r2SCAN gives Sb<sub>2</sub>SrZn (Imm2, #44) an E<sub>f</sub> of -0.68 eV per atom.
PBE force theorem, mean field gives AsMnNb (Pnma, #62) (transition: Néel) a T_N (MFA, magnetic force theorem) of 728 K.
r2SCAN+rVV10 gives MnCoSi2 (P21) an E<sub>f</sub> of -0.40 eV per atom.
HSE06 gives CuAuI2 (P-42m) a calculated E<sub>g</sub> (direct) of 2.76 eV.
PBE gives WRuP (Pnma) an average volume per atom of 13.7 Å^3/atom.
HSE06 predicts that As<sub>2</sub>FeKMn (I-4m2, #119) has a calculated VBM–CBM gap of 0.52 eV.
r2SCAN+rVV10 gives LaH(CN2) (Cmcm) a magnetization M of 0.00 μ_B/atom.
HSE06 predicts that BaNiO3-type barium titanium trisulfide has a calculated E<sub>g</sub> (direct) of 0.14 eV. Experimentally, BaTiS3 (P63/mmc) has a band gap of 0.27 eV (lowest infrared absorption edge).